Computed values

We ran SCAN on CoSiN2 [P6_3/mmc, No. 194] (in the CoCN2 lattice) and found that its calculated E_g is 0.0 eV.

When CsNaMg2As2 [P4mm, No. 99] is calculated with SCAN+rVV10, the calculated E_g is 1.1 eV.

We ran HISS+SOC on MgZn4Se2Te3 [I-4m2, No. 119] (uniaxial strain ε = -2.4% along [001]) and found that its calculated E_g is 2.2 eV.

When wurtzite CdSe [P6_3mc, No. 186] (+2.25% [1-100]/[0001] shear strain) is calculated with rSCAN, the calculated E_g is 1.0 eV. Experimentally, unstrained CdSe (P63mc) has a band gap of 1.7 eV (300 K).

When CsLiCdSe2 [I-4m2, No. 119] is calculated with DSH, the calculated E_g is 3.3 eV.

When ordered PbS0.2Te0.8 [R3m, No. 160] is calculated with GW (G0W0@r²SCAN), the calculated E_g is 1.1 eV.

We ran DFT-HSE06 on PdCaF6 [R-3, No. 148] and found that its calculated E_g is 4.4 eV.

When TiRh5 [Cmmm] is calculated with WC, the calculated E_g is 0.0 eV.

We ran DFT-HSE06 on RuCu [I4_1/amd, No. 141] and found that its calculated E_g is 0.0 eV.

We ran DFT-r2SCAN on NbCr2C2 [R-3m, No. 166] (uniaxial strain ε = +0.75% along [1-100]) and found that its calculated E_g is 0.0 eV.

When Mg2CdHg2Te5 [R3m, No. 160] is calculated with HISS, the calculated E_g is 1.2 eV.

We ran DFT-PBEsol on InGa2P2Sb [Cm, No. 8] and found that its calculated E_g is 0.4 eV.

When FrOsF6 [R-3m, No. 166] (+1% equibiaxial strain in (10-10)) is calculated with DFT-HSE06, the calculated E_g is 3.7 eV.

When HfAg2 [P6/mmm, No. 191] is calculated with TM, the calculated E_g is 0.0 eV.

When TiO2 [I4/mmm, No. 139] is calculated with DD-PBE0, the calculated E_g is 6.7 eV. When TiO2 (anatase, I41/amd) is measured, the band gap is 3.2 eV.

When ZnWO4 [I41/a] is calculated with AM05, the calculated E_g is 2.0 eV.